DFT results

At the r²SCAN level, Cu3Mg2Zn (P6_3/mmc) shows a cell volume per atom of 14.3 A^3/atom. According to r²SCAN, BeCu15 (Im-3m) has a cell volume per atom of 11.3 A^3/atom. According to r²SCAN, NbScSi (P4/nmm) has a cell volume per atom of 18.6 A^3/atom. According to r²SCAN, cubic STO (Pm-3m) has a cell volume per atom of 11.9 A^3/atom. Experiment gives it a volume of 11.85 Å³/atom (diffraction). At the r²SCAN level, AsCaGa (Pnma) shows a cell volume per atom of 23.4 A^3/atom. At the r²SCAN level, orthorhombic calcium titanate (Pnma) shows a cell volume per atom of 11.1 A^3/atom. In the lab, CaTiO3 (Pnma) shows a volume of 11.18 Å³/atom (298 K, diffraction). According to r²SCAN, ZnTi4N3 (P63/mmc) has a cell volume per atom of 11.2 A^3/atom. At the r²SCAN level, Ti3Zn2 (I4/mmm) shows a cell volume per atom of 15.8 A^3/atom. According to r²SCAN, CaNiSi3 (I4mm) has a cell volume per atom of 15.9 A^3/atom. According to r²SCAN, AgF8Hg2Y (I422) has a cell volume per atom of 14.3 A^3/atom. At the r²SCAN level, Ti3Zn3C (Fd-3m) shows a cell volume per atom of 13.6 A^3/atom. At the r2SCAN+U level, CaLaCrMoO6 (Pc) shows a cell volume per atom of 12.0 A^3/atom. According to r²SCAN, ThRu2Ge2 (I4/mmm) has a cell volume per atom of 18.2 A^3/atom. At the r²SCAN level, SeSi2 (Imma) shows a cell volume per atom of 25.1 A^3/atom. At the r²SCAN level, Mn13Si3 (P4mm) shows a cell volume per atom of 12.5 A^3/atom. According to r²SCAN, UO2F2 (R-3m) has a cell volume per atom of 16.6 A^3/atom. Measurements on UO2F2 (R-3m) find a volume of 16.03 Å³/atom (diffraction).